monoclinic AlNbIrTe5 (space group C2/m, no. 12); r2SCAN+rVV10; volume per atom: 28.3 Å³ per atom
hexagonal MoBr3 (space group P-62m, no. 189); r2SCAN+rVV10; volume per atom: 28.7 Å³ per atom [observed: MoBr3 (Pmmn): volume = 28.53 Å³/atom (diffraction)]
tetragonal Sr2Pb2HoCu3O8 (space group P4/mmm, no. 123); r2SCAN; volume per atom: 14.2 Å³ per atom
Al7Si8 (space group P2/m), no spin; r2SCAN; volume per atom: 18.7 Å³ per atom
Ca4Ru3VO14 (space group C2); r2SCAN+U; volume per atom: 11.9 Å³ per atom
trigonal BeSnBi2 (space group P3m1, no. 156); r2SCAN+rVV10; volume per atom: 28.6 Å³ per atom
Sc2Pd3PtGa2 (space group Pmc21); r2SCAN; volume per atom: 17.0 Å³ per atom
rhombohedral Ti5W3In2 (space group R-3m, no. 166); r2SCAN; volume per atom: 16.9 Å³ per atom